Computed values

* Ca2CuO3 (space group Immm), -1% biaxial strain in the (100) plane: DFT-r2SCAN (remark: without LO-TO splitting) ω_max(Γ) 696 cm^-1 [lab value: unstrained Ca2CuO3 (Immm): highest zone-centre phonon 670 cm⁻¹ (powder, FTIR transmission)]
* NbBrCl (space group P3m1), on the lattice of VBrCl: rVV10 (remark: doubtful: a missing or small moment may come from starting with too little spin, or none; without LO-TO splitting) ω_max(Γ) 243 cm^-1
* Y2CuSn (space group P4/mmm), on the lattice of Y2AgSn: DFT-r2SCAN (remark: without LO-TO splitting) ω_max(Γ) 181 cm^-1
* Al2AgNaS4 (space group I-4): DFT-r2SCAN (remark: without LO-TO splitting) ω_max(Γ) 446 cm^-1
* ordered Ga0.5Al1.5NP (space group P3m1): MACE-MPA-0 (machine-learned potential) (remark: without LO-TO splitting) ω_max(Γ) 651 cm^-1
* AuIn2LaO6 (space group P-1): DFT-PBEsol (remark: without LO-TO splitting) ω_max(Γ) 604 cm^-1
* CuIrSr2 (space group R3m): DFT-PBEsol (remark: without LO-TO splitting) ω_max(Γ) 230 cm^-1
* BaLi2Na2P2 (space group R-3m): SG4 (remark: without LO-TO splitting) ω_max(Γ) 360 cm^-1
* BaLi4N2 (space group I4_1/amd): PET-OMAD-S (machine-learned potential) (remark: without LO-TO splitting) ω_max(Γ) 676 cm^-1
* B2 NiAl (space group Pm-3m): PET-OMAD-S (machine-learned potential) (remark: without LO-TO splitting) ω_max(Γ) 297 cm^-1
* ordered Rb0.5Na0.5LiTe (space group P4mm): PET-OMat-S (machine-learned potential) (remark: without LO-TO splitting) ω_max(Γ) 332 cm^-1
* ordered Cd0.25Hg0.25Zn0.5S (space group R3m), -4.5% uniaxial deformation along [11-20], cell otherwise fixed: DFT-r2SCAN (remark: without LO-TO splitting) ω_max(Γ) 353 cm^-1
* AlInTe3 (space group C2/m): MACE-MPA-0+D3(BJ) (machine-learned potential) (remark: without LO-TO splitting) ω_max(Γ) 304 cm^-1
* HfVS3Se (space group P3m1): r²SCAN+D3(BJ) (remark: without LO-TO splitting) ω_max(Γ) 350 cm^-1
* VWCr2 (space group Fm-3m): DFT-PBEsol (remark: without LO-TO splitting) ω_max(Γ) 314 cm^-1
* TiBaP2 (space group R-3m): vdW-DF-C09 (remark: without LO-TO splitting) ω_max(Γ) 309 cm^-1